cubic NaLi2Sb (Fm-3m, cubic) (under 5 GPa) was studied in DFT-PBEsol, where its lowest optical-branch frequency at the BZ center (negative for an imaginary mode) equals 175.8 cm-1, its mean phonon thermal conductivity κph at a temperature of 300 K equals 7.029 W/(m K) and its average lattice thermal conductivity of the isotopically pure crystal at 300 K equals 7.363 W/(m K).

ZB GaAs (under 6 GPa) was studied in PET-OMat-S+D3(BJ) (machine-learned potential), where its V/N equals 21.3 Å³/atom. In experiments on GaAs (F-43m) at ambient pressure, the volume is 22.59 Å³/atom (diffraction).